Calculated properties

rock salt niobium carbide (Fm$\bar{3}$m) by PBEsol => DOS near E$_{F}$ (about ±0.2 eV) 0.359 states/eV per atom, Fermi velocity averaged over the Fermi surface 8.203 10⁵ m/s
CdZnSe2 (P3m1), (11-20) surface, 6.1 Å film by LDA => avg. NN distance r$_{NN}$ 2.419 Å, distance between the top and bottom atomic planes of the slab 4.558 Å, shortest interatomic distance 2.344 Å
In$_{2}$Al$_{2}$SbPAs$_{2}$ (Pm), magnesium substitutional on indium (MgIn) (next to 1 As, 1 P and 2 Sb), Mg doping level: 12.5% by r²SCAN => lattice parameter a 6.000 Å, lattice constant b 4.102 Å, lattice constant c 8.469 Å, average distance from the dopant site to its 4 nearest neighbors 2.672 Å, volume change per atom -0.788 %
GeSiO4 (Pc), neutral H interstitial, 24-atom cell by PBE => maximum host-atom displacement Δr$_{max}$ 0.304 Å
tetradymite-type Sb2SeTe2 (R-3m) by LDA (remark: doubtful: it includes the strain energy of another functional's geometry) => enthalpy of formation -0.18 eV atom⁻¹
wurtzite InP (P63mc), (10-10) surface, 14.4 Å film by PBE (remark: doubtful: it includes the strain energy of another functional's geometry) => surface formation energy 0.51 J/m²; vs experiment: InP (F-43m): surface energy 0.86 J/m² ((110) face, fracture surface energy)
manganese molybdate (P2/c) by r²SCAN (remark: not the ground state; doubtful: it includes the strain energy of another functional's geometry) => enthalpy of formation -2.03 eV atom⁻¹; vs experiment: MnMoO4 (C2/m): formation enthalpy -284.8 kcal/mol (298 K, solution calorimetry)
Al$_{2}$SeS (P3m1), 2D sheet, 1-layer by PBE+D3(BJ) => valence band maximum below the vacuum level 6.05 eV
Bi2Sb2S3Te3, sheet by HSE06 => computed bandgap 1.38 eV
body-centered cubic tantalum, neutral interstitial carbon atom ($\mathrm{C_{i}}$), pure-element reservoirs, 32-atom supercell by PBE (remark: doubtful: it includes the strain energy of another functional's geometry) => defect formation energy -0.57 eV
TiHfCN (1 1 0) surface (P4/mmm), 6.7 Å thick film by PBE => avg. NN distance r$_{NN}$ 2.167 Å, distance between the top and bottom atomic planes of the slab 4.504 Å, shortest interatomic distance 2.068 Å
FeMo$_{2}$ (11$\bar{2}$0) surface (P$\bar{3}$m1), 6.5 Å thick film by PW91 => WF 4.37 eV
Ti3CuAl2 (P2/m), (001) surface, 6.8 Å film by LDA => WF 4.62 eV
GaS (R-3m), sheet, 1 layer by rVV10 => valence band maximum below the vacuum level 6.33 eV; vs experiment: GaS (P63/mmc): ionisation energy 6.5 eV (ultraviolet photoemission in ultrahigh vacuum)
HfSnSiGeO8 (Cmm2) by r²SCAN => B$_{0}$ 247 GPa
AlBN2 (P3m1) by PET-OMat-S (machine-learned potential) => atomic volume 8.4 Å^3/atom